Computed values

At the DFT (PBEsol) level, gallium nitride (GaN) in P6_3/mmc shows a calculated band gap of 1.19 eV. When GaN (2H, P63mc) is measured, the band gap is 3.44 eV (direct).
At the DFT-LDA level, As1 H3 Mg3 in Pm-3m shows a lowest optical phonon at the zone centre (negative if imaginary) of -265.4 cm⁻¹.
According to PET-OMat-S (machine-learned potential), Al2 Ga1 In1 P4 in P3m1 has a volume of 22.2 Å³ per atom.
At the Tersoff (force field) level, alpha-quartz silica (ε_biax = +3.6% in the (0001) plane) shows an energy relative to the unstrained cell of 11.56 meV/atom and a mean in-plane stress, positive in tension of 3.745 GPa.
According to SevenNet-0 (machine-learned potential), ilmenite-type lithium niobate in R-3 has a volume of 11.7 Å³ per atom. Measurements on it find a volume of 11.26 Å³/atom (diffraction).
According to PET-OMAD-S (machine-learned potential), B1 Be2 F2 O3 Rb1 in R32 has a volume of 12.7 Å³ per atom. In the lab, it shows a volume of 12.53 Å³/atom (293 K, diffraction).
At the DFT (PBE) level, Ba2 O9 Sr1 Ti3 in Cmmm (remark: doubtful: it includes the strain energy of another functional's geometry) shows a formation energy of -3.09 eV per atom.
At the MACE-MPA-0+D3(BJ) (machine-learned potential) level, a sheet of BiSbTe3 (+0.5% biaxial strain in its plane) shows an energy relative to the unstrained cell of 0.337 meV/atom and a mean in-plane stress, positive in tension of 0.336 N/m.
At the DFT (PBE) level, a two-dimensional (2D) nanosheet of Hf2 S1 Se3 shows an ionization energy of 5.57 eV.
At the DFT (PBE) level, HfO2 in P42/mnm (on the lattice of TiO2) shows a calculated smallest direct gap of 4.138 eV. Experiment gives unstrained HfO2 (phase not stated) a smallest direct gap of 5.9 eV.
At the DFT (PBE) level, LuNiAs in Cmcm shows a volume of 17.4 Å³ per atom.
At the DFT (PBE) level, cobalt(II) telluride (CoTe) in P6_3/mmc (ε_biax = -1.5% in the (0001) plane) shows a lowest optical phonon at the zone centre (negative if imaginary) of 116.2 cm⁻¹.
At the SevenNet-0 (machine-learned potential) level, PbCdTe2 in Cm (remark: doubtful: it includes the strain energy of another functional's geometry) shows a formation energy of -0.29 eV per atom.
At the PET-MAD-S 1.6+D3(BJ) (machine-learned potential) level, Al3 Ga5 S8 in P3m1 (remark: without LO-TO splitting) shows a highest zone-center phonon of 445 cm⁻¹.
According to DFT (PBEsol), Ag1 Au2 Sn1 in Pmm2 (+3.6% strain applied along the [010] axis) has a volume of 18.4 Å³ per atom.
At the vdW-DF level, CuFeP in P-62m (at 4 GPa) shows a calculated band gap of 0.00 eV.